Simulation summary

ordered Mg₀.₅Zn₀.₅Te in P3m1 by GGA-PBE → calculated energy gap 1.38 eV
PtSe₂, isolated sheet, uniaxial strain of +1% in the sheet plane, transverse to the shortest primitive vector by LAK → mh* (harmonic average over directions) 2.522 m0, strain energy per atom 0.940 meV/atom, in-plane uniaxial stress (+ tensile, − compressive) 0.757 N/m
In₅N₂P₃ in Imm2, ε_[100] = -1.5%, uniaxial by MACE-MPA-0 (machine-learned potential) → mean atomic volume 21.6 A^3/atom
CaGaN₂Tl in Cm by PET-OMat-S (machine-learned potential) → mean atomic volume 15.6 A^3/atom
Si in Pm3̄m by SCAN → mean atomic volume 15.8 A^3/atom [measured: Si (Fd-3m): volume 20.02 Å³/atom (298 K, diffraction)]
As₂GaTl in P4/mmm by GGA-PBE → DOS within ~0.2 eV of EF 0.368 states/eV per atom
Ge₂NbScTe₂ in P4mm by GGA-PBEsol → mean atomic volume 20.2 A^3/atom
LiPtSi in F4̄3m by GGA-PBEsol → unit cell dimension a 5.670 Å, density ρ 8.383 g/cm3, mean nearest-neighbour (NN) spacing 2.455 Å, minimum first-shell distance around Si 2.455 Å, longest center-to-vertex distance in the Si coordination polyhedron 2.455 Å
Zr3MoSi4 in Pm, on the lattice of Ti3MoSi4 by GGA-PBEsol → DOS within ~0.2 eV of EF 0.510 states/eV per atom
Mo₂N₃Zr in Immm by PET-OMat-S (machine-learned potential) (remark: without LO-TO splitting) → highest Γ-point phonon frequency 618 1/cm
Cu₄LiY in F4̄3m by r²SCAN (remark: doubtful: it includes the strain energy of another functional's geometry) → E_f -0.19 eV atom⁻¹
GeSi3C3Sn in P3m1, +0.5% uniaxial strain along [1-100] by MACE-MPA-0 (machine-learned potential) (remark: doubtful: it relaxed to a cell whose proportions differ from the given one's by over 8%) → strain energy per atom 0.138 meV/atom, uniaxial stress (tension positive) 0.637 GPa
BaO₆PbSn₂ in Amm2, (001) in-plane biaxial strain of +1% by HSE06@PBE → calculated energy gap 2.05 eV
C₃Hf₂Ta in C2/m, 44% unlike-species pairs, C2/m ordering by optB88-vdW (remark: doubtful: it includes the strain energy of another functional's geometry) → E_f -1.00 eV atom⁻¹
Mo₂Ni in P3̄m1 by EAM (force field) (remark: doubtful: the cell is unstable against strain in DFT) → elastic constant C44 36.18 GPa, ν (Hill average) 0.348, longitudinal sound velocity vl (polycrystalline) 3.994 km/s, transverse sound velocity vt of the polycrystalline aggregate 1.926 km/s, ΘD (elastic) 258.5 K
S₅SeTaW₂, isolated sheet by GGA-PBE → mean nearest-neighbour (NN) spacing 2.441 Å, separation of the outermost nuclei along the surface normal 3.309 Å, unit cell dimension a 3.273 Å, lattice parameter b 17.01 Å, mean W-site bond distance (CN = 6) 2.457 Å